| crystal | symmetry | case | measured | functional | remark | result |
|---|---|---|---|---|---|---|
| Sr2Ca2SbBiO | I4mm | -1% uniaxial strain along [001] | - | r²SCAN | doubtful | mean high-frequency relative permittivity 7.804; isotropically averaged refractive index n(λ → ∞) 2.793 |
| Be2 S2 Se3 Te1 Zn4 | C2, monoclinic | - | - | r²SCAN | - | mean high-frequency relative permittivity 6.149; isotropically averaged refractive index n(λ → ∞) 2.480 |
| tetragonal HfO2 | - | -1.2% isotropic strain within the (100) plane | unstrained HfO2 (phase not stated): electronic permittivity 4 (refractive index squared), refractive index 2.122 (at 589 nm) | GGA-PBEsol | - | mean high-frequency relative permittivity 5.207; isotropically averaged refractive index n(λ → ∞) 2.282 |
| BaSrScSbO6 | Cm | - | - | GGA-PBEsol | - | mean high-frequency relative permittivity 4.450; isotropically averaged refractive index n(λ → ∞) 2.110 |
| Rh2O3(II)-type Ga2O3 | - | - | Ga2O3 (C2/m): refractive index 1.93; Ga2O3 (β, C2/m): electronic permittivity 3.57 | GGA-PBEsol | - | mean high-frequency relative permittivity 4.689; isotropically averaged refractive index n(λ → ∞) 2.166 |
| Ag2 F5 O1 Sb1 | Imm2, orthorhombic | - | - | GGA-PBEsol | doubtful | mean high-frequency relative permittivity 2.625; isotropically averaged refractive index n(λ → ∞) 1.620 |
| Ag4 Br1 Cl3 | I-42m, tetragonal | +1.5% uniaxial deformation along [001], cell otherwise fixed | - | GGA-PBEsol | doubtful | mean high-frequency relative permittivity 4.364; isotropically averaged refractive index n(λ → ∞) 2.089 |
| tetragonal SrSnO3 | I4/mcm | - | - | GGA-PBEsol | - | mean high-frequency relative permittivity 4.420; isotropically averaged refractive index n(λ → ∞) 2.103; birefringence (ne − no) 0.018 |
| Al1 S2 Se1 Te1 Tl1 Zn1 | P1, triclinic | - | - | GGA-PBEsol | doubtful | mean high-frequency relative permittivity 10.16; isotropically averaged refractive index n(λ → ∞) 3.187 |
| Al8P3As4Sb | Pm | - | - | GGA-PBEsol | doubtful | mean high-frequency relative permittivity 9.430; isotropically averaged refractive index n(λ → ∞) 3.071 |
| As1 F4 K1 | C2, monoclinic | +1.5% isotropic strain within the (001) plane | - | LDA | - | mean high-frequency relative permittivity 2.216; isotropically averaged refractive index n(λ → ∞) 1.489 |
| Cd2Zn2Se3Te | Pm | - | - | GGA-PBEsol | doubtful | mean high-frequency relative permittivity 7.957; isotropically averaged refractive index n(λ → ∞) 2.821 |
| Hf2 S5 Se1 Zr1 | Cm, monoclinic | - | - | r²SCAN | - | mean high-frequency relative permittivity 9.065; isotropically averaged refractive index n(λ → ∞) 3.011 |
| Mg2 S3 Se1 Zn2 | P3m1, trigonal | - | - | r2SCAN+D4 | - | mean high-frequency relative permittivity 4.735; isotropically averaged refractive index n(λ → ∞) 2.176; birefringence (ne − no) -0.034 |
| Ga1 Ir1 S1 | Pmn2_1, orthorhombic | - | - | GGA-PBEsol | doubtful | mean high-frequency relative permittivity 20.16; Tr(κL)/3 at 300 K 19.71 W/(m·K); isotopically pure lattice thermal conductivity κ_pure at 300 K, averaged over x, y and z 20.51 W/(m·K); isotropically averaged refractive index n(λ → ∞) 4.490 |
| Al1 Ca1 S4 Tl1 | Cmcm, orthorhombic | - | - | GGA-PBEsol | doubtful | mean high-frequency relative permittivity 6.171; isotropically averaged refractive index n(λ → ∞) 2.484 |
| Cs1 Li2 Sb1 | Pmmn, orthorhombic | - | - | r2SCAN+D3(BJ) | doubtful | mean high-frequency relative permittivity 5.695; isotropically averaged refractive index n(λ → ∞) 2.386 |
| Cd2 Mg2 Se3 Te1 | Pm, monoclinic | - | - | GGA-PBEsol | doubtful | mean high-frequency relative permittivity 6.297; isotropically averaged refractive index n(λ → ∞) 2.509 |
| Cu4 Te4 Ti1 | I-42m, tetragonal | at 2 gigapascals | - | GGA-PBEsol | doubtful | mean high-frequency relative permittivity 14.06; isotropically averaged refractive index n(λ → ∞) 3.750 |
| Ba4Bi3SbO10 | P1 | - | - | GGA-PBEsol | - | mean high-frequency relative permittivity 5.311; isotropically averaged refractive index n(λ → ∞) 2.305 |
| Ba1 O3 | Aea2, orthorhombic | at 10 gigapascals | - | HLE16 | - | mean high-frequency relative permittivity 2.809; isotropically averaged refractive index n(λ → ∞) 1.676 |
| Al1 K1 S4 Zn2 | I-42m, tetragonal | - | - | GGA-PBEsol | - | mean high-frequency relative permittivity 5.440; isotropically averaged refractive index n(λ → ∞) 2.333; birefringence (ne − no) -0.164 |
| O8 Pb1 Rb2 Se2 | R-3m, rhombohedral | - | - | r²SCAN | - | mean high-frequency relative permittivity 3.069; isotropically averaged refractive index n(λ → ∞) 1.752; birefringence (ne − no) -0.092 |
| orthorhombic LaTaO4 | - | -3.6% biaxial (010) strain at constant perpendicular cell length | unstrained LaTaO4 (monoclinic P21/c): electronic permittivity 4.63 (ceramic, 300 K, infrared reflectivity fit) | r2SCAN+D3(BJ)-ATM | - | mean high-frequency relative permittivity 4.745; isotropically averaged refractive index n(λ → ∞) 2.178 |
| chalcopyrite ZnSiAs2 | I-42d, tetragonal | at 1 gigapascals | ZnSiAs2 (I-42d) at ambient pressure: electronic permittivity 10.475 (along c); ZnSiAs2 (chalcopyrite, I-42d) at ambient pressure: refractive index 3.19 (at 10600 nm) | GGA-PBEsol | doubtful | mean high-frequency relative permittivity 12.85; isotropically averaged refractive index n(λ → ∞) 3.584 |
| Cd2 Mg1 O3 | Cc, monoclinic | - | - | r2SCAN+D4 | doubtful | mean high-frequency relative permittivity 4.457; isotropically averaged refractive index n(λ → ∞) 2.111 |
| Cu2 S4 Ti1 Zn1 | I-42m, tetragonal | - | - | GGA-PBEsol | doubtful | mean high-frequency relative permittivity 11.43; isotropically averaged refractive index n(λ → ∞) 3.381 |
| Hg1 S5 Zn4 | I-4, tetragonal | - | - | GGA-PBEsol | - | mean high-frequency relative permittivity 6.771; isotropically averaged refractive index n(λ → ∞) 2.602 |
| Cs2 F6 Pd1 | P-3m1, trigonal | - | - | LDA | - | mean high-frequency relative permittivity 2.662; isotropically averaged refractive index n(λ → ∞) 1.632; birefringence (ne − no) -0.036 |
| Li2AcAlTe2SeS | Cm | - | - | GGA-PBEsol | - | mean high-frequency relative permittivity 7.754; isotropically averaged refractive index n(λ → ∞) 2.785 |
| Al1 In1 Mg1 S2 Se2 | C2, monoclinic | - | - | r2SCAN+D4 | - | mean high-frequency relative permittivity 4.939; isotropically averaged refractive index n(λ → ∞) 2.222 |
| S1 Se2 Zn3 | Cc, monoclinic | - | - | GGA-PBEsol | - | mean high-frequency relative permittivity 6.971; isotropically averaged refractive index n(λ → ∞) 2.640 |